Simulation summary

[DFT (PBEsol)] Ta5Nb (space group P2/m), +2.4% uniaxial strain along [001], other dimensions held: density of states at the Fermi level = 1.292 states/eV per atom, energy relative to the unstrained cell = 9.071 meV/atom, uniaxial stress, positive in tension = 6.635 GPa
[HSE06@PBE] ordered W₀.₅Mo₀.₅Te₂ (space group P-6m2), (0001) in-plane biaxial strain of +1%: calculated smallest direct gap = 1.378 eV
[DFT (PBEsol)] VPtSi (space group F-43m): net magnetic moment = 0.3 μB/atom
[DFT (PBE)] AuCuIn (space group P6₃/mmc): calculated band gap = 0.0 eV
[PW91] MgZrO₃ (space group Pm-3m): mean electron effective mass = 0.25 m_e
[DFT (PBEsol)] β-Co: density of states within about 0.2 eV of the Fermi level = 1.116 states/eV per atom, mean Fermi velocity = 3.886 10⁵ m/s, spin polarisation near the Fermi level = -73.31 %, shear modulus (Hill average) = 121.3 GPa, Young's modulus (Hill average) = 312.0 GPa, elastic constant C11 = 341.8 GPa; vs expt.: Young's modulus 199.7 GPa (β (fcc), 298 K), C11 225 GPa (298 K); Co (P63/mmc): shear modulus 80 GPa (298 K)
[DFT (PBE)] ScBN₂ (space group C2/m), (001) in-plane biaxial strain of +2.4%: lattice constant a = 11.47 Å, lattice constant b = 2.767 Å, lattice constant c = 5.397 Å, density = 3.616 g/cm³, mean distance to the nearest neighbour = 1.679 Å, shortest distance from N to its first shell of neighbours = 1.428 Å
[DFT (PBEsol)] Ti₂NbN₃ (space group P-3m1), (0001) in-plane biaxial strain of +0.8%: volume = 10 Å³/atom